Calculated properties

As measured, GeSe (Pnma) has a smallest direct gap of 1.52 eV (nanostructure, 4 layers, diffuse reflectance). At the PBE0@PBE level, a 2D slab of alpha-GeSe (2-layer) shows a calculated smallest direct gap of 2.090 eV.